Benchmark for ZnSiAs2 (I-42d)

Lattice thermal conductivity at 300 K. Calculations give 24.47 W/(m K) with Boltzmann equation in PET-MAD, on a structure that the potential relaxed and DFT didn't, by the Boltzmann equation in a learned potential. Experiment gives 14 W/(m K) (thermal conductivity, 300 K).